Calculated properties

Within LDA, Pb2GeSe3 (space group P-3m1) (remark: without LO-TO splitting) is found to have a top optical phonon of 172 cm⁻¹.
Within Stillinger-Weber (force field), Hg5S4Se (space group R3m) (remark: without LO-TO splitting) is found to have a top optical phonon of 346 cm⁻¹.
Pb3HfTi2O9 (space group Cm) was studied in MACE-MPA-0+D3(BJ) (machine-learned potential) (remark: without LO-TO splitting), where its top optical phonon equals 799 cm⁻¹.
AlB2-type ScB2 (+2% axial strain in the [11-20] direction) was studied in SevenNet-l3i5 (machine-learned potential) (remark: without LO-TO splitting), where its top optical phonon equals 590 cm⁻¹.
Within PBEsol, PdTe2 (space group P-3m1) (-1% biaxial strain in the (0001) plane) (remark: without LO-TO splitting) is found to have a top optical phonon of 188 cm⁻¹.
Within GFN1-xTB (tight binding), In6P5As (space group Pmm2) (remark: without LO-TO splitting) is found to have a top optical phonon of 348 cm⁻¹.
wolframite-type ScTaO4 was studied in PET-MAD-S 1.6+D3(BJ) (machine-learned potential) (remark: without LO-TO splitting), where its top optical phonon equals 810 cm⁻¹.
In experiments on unstrained GaN (P63mc), the highest zone-centre phonon is 692 cm⁻¹ (300 K, inelastic x-ray scattering). α-GaN (under uniaxial strain of +2% in the [1-100] direction, other dimensions fixed) was studied in PET-OMat-S (machine-learned potential) (remark: without LO-TO splitting), where its top optical phonon equals 656 cm⁻¹.
Al2NP (space group R3m) (ε_biax = -0.75% in the (0001) plane) was studied in PBE (remark: without LO-TO splitting), where its top optical phonon equals 628 cm⁻¹.
Within r²SCAN, nisbite (NiSb2) (remark: without LO-TO splitting) is found to have a top optical phonon of 240 cm⁻¹.
Within SevenNet-0 (machine-learned potential), YNbInC (space group P6_3mc) (remark: without LO-TO splitting) is found to have a top optical phonon of 454 cm⁻¹.
Al3PAs2 (space group P3m1) was studied in LDA (remark: without LO-TO splitting), where its top optical phonon equals 451 cm⁻¹.